| compound | space group | method | average volume per atom [Å³ per atom] | observed |
|---|---|---|---|---|
| NaInS2 | I-42d | r2SCAN+rVV10 | 25.7 | NaInS2 (R-3m): volume = 20.76 Å³/atom (diffraction) |
| Tl2SiF6 | Fm-3m | r2SCAN+rVV10 | 16.1 | - |
| Y2TiN2 | I4/mmm | DFT (r2SCAN) | 15.7 | - |
| InTe2 | I4/m | r2SCAN+rVV10 | 34.0 | - |
| Cu2RuWO6 | I4/mmm | DFT (r2SCAN) | 12.3 | - |
| Ti2MoN4 | Pmma | DFT (r2SCAN) | 10.4 | - |
| CdAl2GeP4 | I-4 | DFT (r2SCAN) | 21.4 | - |
| Rb5K4Pt2C4I5 | C2/m | r2SCAN+rVV10 | 36.7 | - |
| Pb3(PO4)2 (lead phosphate) | C2/c | r2SCANh | 15.2 | volume = 13.72 Å³/atom (diffraction) |
| Nb3MnP4 | P-6m2 | r2SCAN+rVV10 | 15.4 | - |
| SrCu6O8 | Fm-3m | DFT (r2SCAN) | 13.3 | - |
| La2TiWS6 | P4/mcc | r2SCAN+rVV10 | 20.9 | - |